Computed values

Mn2ScSbO6 [Fm-3m, cubic] by GGA-PBEsol (remark: not the ground state) -> maximum atom-resolved spin moment 4.598 μB [measured: Mn2ScSbO6 (R3): ordered moment 4.62 μB (for Mn, 4 K, neutron powder diffraction)]